Simulation summary

| compound | symmetry | experiment | theory | bulk modulus [GPa] |
|---|---|---|---|---|
| orthorhombic CaFe3Sn4 | Fmmm | - | DFT (r2SCAN) | 64 |
| FeSiO4 | C2/c | - | r2SCAN+U | 108 |
| tetragonal Mn4Si2B | I4/mmm | - | DFT (r2SCAN) | 96 |
| trigonal ZrNbMn3Si | P-3m1 | - | DFT (r2SCAN) | 118 |
| α-zinc pyrovanadate | - | bulk modulus = 58 GPa (powder, synchrotron XRD under pressure) | DFT (r2SCAN) | 62 |
| hexagonal LiBeAl2Sb3 | P63 | - | DFT (r2SCAN) | 54 |
| TiMn8Ir5 | Cmmm | - | DFT (r2SCAN) | 173 |
| tetragonal Y3Fe4B4H2 | I4/mmm | - | DFT (r2SCAN) | 131 |
| Co7Al6 | I4/mmm | - | DFT-PBEsol | 195 |
| ScZrAsTe3 | Pmmm | - | DFT (r2SCAN) | 61 |
| Ca2SnI3 | P3m1 | - | r2SCAN+rVV10 | 17 |
| monoclinic Sr2LaTaO6 | Pc | - | DFT (r2SCAN) | 126 |
| orthorhombic TiCrAs | Pnma | - | DFT (r2SCAN) | 127 |
| tetragonal Ti2ReIr | P4/mmm | - | DFT (r2SCAN) | 248 |
| tetragonal Mn3MoN4 | I-42m | - | DFT (r2SCAN) | 127 |
| tetragonal ordered Be3As0.5P1.5 | I41md | - | DFT (r2SCAN) | 93 |